* Fe8Rh3Mn2Ni3 [Amm2]: PBEsol (remark: doubtful) volume 11 Å³/atom
* V2Pt3Zn [P4/mmm], -1.6% biaxial strain in the (110) plane: PBEsol volume 14 Å³/atom
* Co2B [P63/mmc]: HSE06 volume 9 Å³/atom [lab value: Co2B (I4/mcm): volume 8.85 Å³/atom (diffraction)]
* TaNb3As2P2 [#8]: r2SCAN+rVV10 volume 17 Å³/atom
* CdZn5Se4Te2 [#157], +0.8% (0001) biaxial strain: r²SCAN volume 26 Å³/atom
* nickel trialuminide [#47], +1.6% (001) biaxial strain: LDA volume 14 Å³/atom
* In5GaP4Sb2 [#8], -1.6% (001) biaxial strain: r²SCAN volume 27 Å³/atom
* AuCu5Sn6 [#12]: PET-MAD-S 1.6 (machine-learned potential) volume 19 Å³/atom